{"compound": "nickel oxide NiO", "space_group": "R-3m", "system": "biaxially strained by -2.4% in the (11-20) plane", "method": "GGA-PBEsol", "volume [Å³/atom]": 8.6, "experiment": "unstrained NiO (Fm-3m): volume = 9.08 Å³/atom (diffraction)"}
{"compound": "InGaSeTe", "space_group": "P-3m1", "method": "optB88-vdW", "volume [Å³/atom]": 31.5}
{"compound": "lanthanum aluminum oxide LaAlO3", "space_group": "P3m1", "method": "GGA-PBEsol", "static dielectric constant": 24.2, "experiment": "LaAlO3 (phase not stated): static permittivity = 25 (at microwave frequencies)"}
{"compound": "YScSi2O7", "space_group": "C2", "method": "GW (G0W0 from PBE)", "calculated smallest direct gap [eV]": 7.699}
{"compound": "Y-Sc-Cr compound YSc2Cr9", "space_group": "R-3m", "method": "GGA-PBE", "lattice constant a [Å]": 5.149, "lattice constant c [Å]": 23.25}
{"compound": "Ti-W-Mo-Al compound Ti2WMoAl12", "space_group": "I4/mmm", "system": "under 6 GPa pressure", "method": "EAM (force field)", "remark": "doubtful: it relaxed to a cell whose proportions differ from the given one's by over 8%", "volume [Å³/atom]": 15.9}
{"compound": "BPTe4", "space_group": "I222", "method": "MACE-MPA-0 (machine-learned potential)", "remark": "doubtful: it includes the strain energy of another functional's geometry", "formation energy [eV/atom]": 0.26}
{"compound": "Ag-In compound AgIn", "space_group": "C2/m", "system": "biaxially strained by +1.5% in the (001) plane", "method": "DFT-LDA", "density of states within about 0.2 eV of the Fermi level [states/eV per atom]": 0.319, "mean Fermi velocity [10⁵ m/s]": 11.99, "mean in-plane stress, positive in tension [GPa]": 1.341}
{"compound": "magnesium tin oxide Mg2SnO4", "space_group": "Pbam", "method": "HSE06@PBE", "calculated band gap [eV]": 4.33}
{"compound": "Fe-Pt-Ni compound Fe2PtNi", "space_group": "Pmmm", "system": "biaxially strained by +1.6% in the (010) plane", "method": "EAM (force field)", "energy relative to the unstrained cell [meV/atom]": 0.873, "mean in-plane stress, positive in tension [GPa]": 0.511}
{"compound": "KCo2In9", "space_group": "P6/mmm", "system": "at 1 GPa", "method": "PET-MAD-S 1.6 (machine-learned potential)", "remark": "without LO-TO splitting", "highest zone-center phonon frequency [cm-1]": 272}
{"compound": "MoSSe", "space_group": "P63mc", "system": "+1.5% biaxial strain in the (0001) plane", "method": "PBE+D3(BJ)", "lattice constant a [Å]": 3.260, "lattice constant c [Å]": 12.30, "density [g/cm³]": 6.072, "mean distance to the nearest neighbour [Å]": 2.454, "shortest distance from Mo to its first shell of neighbours [Å]": 2.415, "longest distance from Mo to its first shell of neighbours [Å]": 2.534}
{"compound": "Al6P4AsSb", "space_group": "Cm", "method": "GGA-PBE", "remark": "doubtful", "mean electron effective mass [m_e]": 0.34}
{"compound": "orthorhombic CaCl2", "space_group": "Pnnm", "system": "under biaxial strain of +2% in the (100) plane, other dimensions fixed", "method": "AM05", "calculated band gap [eV]": 5.37, "experiment": "unstrained CaCl2 (Pnnm): band gap = 10.5 eV (single crystal, XPS and quantum yield)"}
{"compound": "B3P2N", "system": "two-dimensional (2D) nanosheet", "method": "GGA-PBE", "electron affinity [eV]": 3.68}
{"compound": "C15 LuAl2", "method": "MACE-MPA-0 (machine-learned potential)", "volume [Å³/atom]": 19.4}
{"compound": "scandium indium aluminum nitride Sc2InAl2N5", "space_group": "C2/m", "system": "biaxially strained by +0.5% in the (010) plane", "method": "PET-OMat-S (machine-learned potential)", "volume [Å³/atom]": 10.7}
{"compound": "Ag2InGaSe4", "space_group": "Ama2", "method": "MACE-MPA-0 (machine-learned potential)", "remark": "without LO-TO splitting", "highest zone-center phonon frequency [cm-1]": 225}
{"compound": "Er-Co-Ga-Al compound Er2Co3Ga4Al5", "space_group": "Cmcm", "method": "GGA-PBE", "remark": "4f levels left out", "calculated gap between filled and empty bands at the mesh's k-points, which can be wider than the band gap (0 if under 0.1 eV) [eV]": 0.00}
{"compound": "Na2Al2SiSb", "space_group": "P4mm", "method": "PET-OMat-S (machine-learned potential)", "elastic constant C44 [GPa]": 13.72}
{"compound": "Pd2Ni3", "space_group": "Immm", "system": "spins alternating (110) planes", "method": "GGA-PBE", "largest spin moment on one atom [μB]": 0.638, "energy relative to the ferromagnetic start [meV per Ni atom]": 71.45}
{"compound": "TaWS2Se2", "space_group": "P-6m2", "method": "GGA-PBEsol", "remark": "doubtful: it includes the strain energy of another functional's geometry", "formation energy [eV/atom]": -0.84}
{"compound": "rock salt NbC", "system": "biaxially strained by -1.5% in the (111) plane", "method": "MACE-MPA-0 (machine-learned potential)", "remark": "without LO-TO splitting", "highest zone-center phonon frequency [cm-1]": 452, "experiment": "unstrained NbC (Fm-3m): zone-centre TO phonon = 17 THz (zone-centre optical mode, TO and LO not distinguished)"}
{"compound": "chromium niobium sulfide CrNbS4", "space_group": "Cmmm", "method": "DFT-LDA", "density of states within about 0.2 eV of the Fermi level [states/eV per atom]": 0.551, "spin polarisation near the Fermi level [%]": 17.12, "largest spin moment on one atom [μB]": 2.132}